Calculated properties

Crystal & Space group & System & Functional & Remark & Hole effective mass (harmonic mean over directions) [mₑ] & experiment \\
\hline
3R-MoS2 & R3m, #160 & strained +1.5% in shear between [1-100] and [0001] & r2SCAN+rVV10 & - & 0.763 & unstrained MoS2 (2H, P63/mmc): hole mass = 0.8 m_e (in the basal plane, 20 K, ARPES) \\
Ge4Sb2S7 & R-3m & - & r2SCAN+rVV10 & doubtful & 0.226 & - \\
Zn2Sc3AlO8 & R-3m, #166 & cell parameters taken from Zn2Ga3AlO8 & revTPSS & - & 0.971 & - \\
RbLiSnF6 & P312, #149 & - & DFT-PBEsol & doubtful & 8.329 & - \\